First-principles data

vdW-DF-cx gives RbSnInBr4Cl2 [C2] (-0.8% biaxial strain in the (001) plane) a calculated band gap of 2.11 eV. PBEsol+D3(BJ) predicts that Ga6N2P3As [P3m1] (+3% biaxial strain in the (0001) plane) has a calculated band gap of 0.00 eV. r2SCAN+rVV10+SOC gives monoclinic CdCu2GeS2Se2 [C2] a calculated band gap of 0.45 eV. HSEsol predicts that tetragonal MgSrK2P2 [P-4m2] has a calculated band gap of 1.84 eV. HSE06 gives rhombohedral AlGaIn2Sb4 [R3m] a calculated band gap of 0.46 eV. TASK gives tetragonal B3N2As [I-4m2] (uniaxial strain ε = -1.2% along [001]) a calculated band gap of 1.48 eV. BEEF-vdW gives tetragonal TlAlK2Te4 [I-42m] a calculated band gap of 0.63 eV. HSEsol predicts that orthorhombic GaNi4Ti [Cmmm] has a calculated band gap of 0.00 eV. PBEsol predicts that orthorhombic PbHgAg2S2Te2 [Fmm2] has a calculated band gap of 0.00 eV. PBE0 gives 3R-MoSSe [R3m] (+1.5% biaxial strain parallel to (0001)) a calculated band gap of 1.75 eV. Measurements on MoSSe (P3m1) find an optical gap of 1.68 eV (film, 1 layer, photoluminescence). LDA predicts that monoclinic MnNbTe4 [P2/m] has a calculated band gap of 0.00 eV. PBEsol predicts that cubic AlCa3O [Pm-3m] (uniaxial strain ε = -0.5% along [110]) has a calculated band gap of 0.00 eV.